First-principles data

InAlP₂ [P4̄m2, #115], (001) in-plane biaxial strain of -1% by GFN1-xTB (tight binding) => elastic strain energy 1.306 meV per atom, mean in-plane stress σ∥ (positive = tensile) -0.883 GPa
Ge₇Sn [P3m1, #156] by optB88-vdW => average volume per atom 26.1 Å3/atom
Ag2Ni2OF6 [Fd-3m] by PBE+U => average volume per atom 12.4 Å3/atom
KNaNiF₅ [C2/m, #12] by PBE+U => net magnetization 0.00 μB per atom
Ti2Fe12P7 [P-6] by GGA-PBE => average volume per atom 11.3 Å3/atom
TlNaCl2 [P4/mmm] by GGA-PBEsol => average volume per atom 23.7 Å3/atom
ScBa2TaO6 [Amm2], on the lattice of ScPb2TaO6 by TPSS => calculated minimum direct energy gap 1.372 eV [experiment: unstrained ScBa2TaO6 (Fm-3m): band gap 4.66 eV (powder, diffuse reflectance)]
aluminum diboride [P6/mmm, #191] by GGA-PBEsol => lattice parameter along the a axis 3.001 angstrom, c 3.257 angstrom, volumetric mass density 3.177 g/cc, average nearest-neighbor distance ⟨dNN⟩ 1.948 angstrom, d_min(B–first shell) 1.733 angstrom, longest center-to-vertex distance in the B coordination polyhedron 1.733 angstrom [experiment: a = 3.006, c = 3.254 Å (295 K, powder XRD), density 3.19 g/cm³ (298 K)]